Calculated properties

According to r2SCAN+D3(BJ), Ga2AlAs3 (P3m1) has a mean electron effective mass of 0.08 electron masses.
At the PBEsol+U level, Pb2SnTiO6 (P4mm) shows a calculated band gap of 1.79 eV.
At the DFT (PBEsol) level, rock salt GeS shows a density of 4.589 g/cm³, a mean distance to the nearest neighbour of 2.666 Å, a lattice constant a of 5.331 Å and a mean distance from the S site to its 6 nearest neighbours of 2.666 Å. In experiments on GeS (amorphous), the density is 3.31 g/cm³ (red-brown form, specific gravity).
According to MACE-MPA-0 (machine-learned potential), BaPbZr2O6 (Pmm2) (+1.5% uniaxial strain along [001]) has a volume of 15.4 Å³ per atom.
At the DFT (PBE) level, In3P2As (P3m1) shows a formation energy of -0.24 eV per atom.
At the rev-vdW-DF2 level, Cd2Sc2InGaO8 (C2/m) (-1% equibiaxial strain in (010)) shows a mean electron effective mass of 0.25 electron masses.
According to PW91, Ca2Mg2OF6 (Pmmn) (+2% equibiaxial strain in (001)) (remark: doubtful) has a hole mass (harmonic mean over directions) of 8.878 m_e.
According to DFT-LDA, tetra-auricupride (AuCu) (-1% equibiaxial strain in (001)) has a volume of 13.7 Å³ per atom. When unstrained AuCu (P4/mmm) is measured, the volume is 14.39 Å³/atom (diffraction).
According to AM05, Pb2SeTe (R-3m) (at 1 GPa) has a volume of 31.1 Å³ per atom.
According to PW91, ScAl3N4 (Pm-3m) (under an applied pressure of 8 GPa) has a static dielectric constant of 32.4. Experimentally, Al0.75Sc0.25N (wurtzite, P63mc) has a static permittivity of 12.5 (film, along c, impedance spectroscopy).
According to DFT (PBEsol), CsLuS2 (P63/mmc) (-3% biaxial strain in the (0001) plane) has an energy relative to the unstrained cell of 16.15 meV/atom and a mean in-plane stress, positive in tension of -3.265 GPa.
According to DFT (PBE), B2PN (P-4m2) has a hole mass (harmonic mean over directions) of 0.279 m_e, a shear modulus (Hill average) of 209.5 GPa, a Young's modulus (Hill average) of 477.3 GPa, an elastic constant C11 of 496.2 GPa and an elastic constant C12 of 36.47 GPa.
According to PET-OMat-S (machine-learned potential), KNa2BN2 (I4/mmm) has a formation energy of -0.56 eV per atom.
According to DFT (PBEsol), CaH12O6Br2 (P321) (+0.5% strain applied along the [0001] axis) has an energy relative to the unstrained cell of -0.037 meV/atom and a uniaxial stress, positive in tension of 0.143 GPa.
According to GFN1-xTB (tight binding), WMo2ReS8 (Pmm2) (remark: doubtful: it relaxed to a cell whose proportions differ from the given one's by over 8%) has a lowest optical phonon at the zone centre (negative if imaginary) of 19.57 cm⁻¹.
According to PBE+D3(BJ), AgCu4As3S4 (Pm) (under an applied pressure of 8 GPa) has a density of states within about 0.4 eV of the Fermi level of 0.257 states/eV per atom.
At the r2SCAN meta-GGA level, alpha-Zr (P63/mmc) (remark: doubtful) shows a mean Fermi velocity of 3.529 10⁵ m/s.
According to HSE03, ZrVS4 (P-6m2) (lattice fixed to that of ZrMoS4) has a largest spin moment on one atom of 1.112 μB.
At the PET-OMAD-S (machine-learned potential) level, Y2Sc4AlN7 (Imm2) shows a volume of 11.8 Å³ per atom.
At the rVV10 level, WMoO6 (P21/m) (+1% equibiaxial strain in (001)) shows a mean electron effective mass of 0.69 electron masses.
At the PBE+D3(BJ) level, 2H-SnS2 (P-3m1) (-1% uniaxial strain along [11-20]) shows a calculated smallest direct gap of 1.728 eV. In experiments on unstrained SnS2 (CdI2 type, P-3m1), the smallest direct gap is 2.88 eV (single crystal, forbidden direct transitions, optical absorption).
According to PBE+D3(BJ), Ag2ZnPbS4 (I-42m) (+2.4% biaxial strain in the (100) plane) (remark: doubtful) has a density of states within about 0.2 eV of the Fermi level of 0.216 states/eV per atom.
At the DFT (PBEsol) level, MgZn2O3 (Cm) (+3.6% equibiaxial strain in (100)) shows a hole mass (harmonic mean over directions) of 0.637 m_e, an energy relative to the unstrained cell of 16.83 meV/atom and a mean in-plane stress, positive in tension of 6.448 GPa.
According to SevenNet-0 (machine-learned potential), rhombohedral BiFeO3 (R3c) (under biaxial strain of +2.4% in the (0001) plane, other dimensions fixed) has an energy relative to the unstrained cell of 10.90 meV/atom and a mean in-plane stress, positive in tension of 5.514 GPa.
At the PBE+D3 level, ZB InAs (-2% equibiaxial strain in (001)) shows a volume of 28.6 Å³ per atom. Experiment gives unstrained InAs (F-43m) a volume of 27.79 Å³/atom (diffraction).
At the PBE+rVV10L level, Pd4SiGe3 (I4mm) (-2.4% strain applied along the [100] axis) shows a density of states within about 0.2 eV of the Fermi level of 0.274 states/eV per atom, an energy relative to the unstrained cell of 5.737 meV/atom and a uniaxial stress, positive in tension of -5.043 GPa.
At the r2SCAN meta-GGA level, YSc2N3 (P-3m1) shows a bulk modulus of 195 GPa.
At the DFT-LDA level, NbTi3Si2Ge2 (Pmmm) (+0.75% strain applied along the [001] axis) shows a density of states within about 0.2 eV of the Fermi level of 0.616 states/eV per atom, an energy relative to the unstrained cell of 0.391 meV/atom and a uniaxial stress, positive in tension of 0.993 GPa.
At the DFT-LDA level, GaP (R-3m) shows a volume of 19.8 Å³ per atom. Measurements on GaP (F-43m) find a volume of 20.24 Å³/atom (diffraction).
At the HSE06@PBE level, RbLiSe2 (P63/mmc) shows a calculated band gap of 1.80 eV.
According to DFT (PBE), KCuBrI (R3m) (under an applied pressure of 1.5 GPa) (remark: doubtful) has a lattice constant c of 21.59 Å.
According to DFT (PBEsol), CsLaAu4O8 (I-4) (remark: doubtful) has a hole mass (harmonic mean over directions) of 4.427 m_e.